Simulation summary

crystal & symmetry & system & method & average volume per atom [Å^3/atom] & expt. \\
\hline
Sn6Ni6Ta5 & #8 & - & r²SCAN & 18.3 & - \\
alpha-AlLiH4 & #14 & - & r²SCAN & 11.2 & volume 11.47 Å³/atom (diffraction) \\
hcp Mn & P63/mmc & no spin & r²SCAN & 10.4 & Mn (I-43m): volume 12.20 Å³/atom (diffraction) \\
Ni5Pt2 & C2/m & - & r²SCAN & 12.1 & - \\
TiV2Si & F-43m & - & r²SCAN & 13.9 & - \\
MoLa3S6 & #11 & - & HSE06+D3 & 21.6 & - \\
Sn5Si & #6 & - & r²SCAN & 33.0 & - \\
GaBi2AgO5 & #2 & - & r2SCAN+rVV10 & 14.7 & - \\